With PBEsol+D3(BJ), we obtain for a neutral vacant silicon site in stishovite (SiO2) (No. 136) (24-atom cell) (remark: doubtful: the moment doesn't fit the electron count, so bands are partly filled on this k-mesh) a net magnetic moment of the simulation cell (spin only) of 3.104 μ_B and a max. atomic spin moment ms of 0.508 μ_B.

With LDA, we obtain for an arsenic atom occupying a silicon lattice site (site 1 of 5) in Si5C (No. 12) (1 in 20) (remark: doubtful: it includes the strain energy of another functional's geometry) a substitution energy of 0.09 eV.

With PBE+D3, we obtain for CuSnO2 (No. 99) (remark: doubtful: it includes the strain energy of another functional's geometry) a heat of formation of -0.82 eV atom⁻¹.

Experimentally, BiTeCl (P63mc) has a formation enthalpy of -165.2 kJ/mol, or -0.5709 eV/atom (298 K, from decomposition vapour pressure data). Calculations on BiTeCl (P63mc) with PBE+D3(BJ) yield a heat of formation of -0.64 eV atom⁻¹.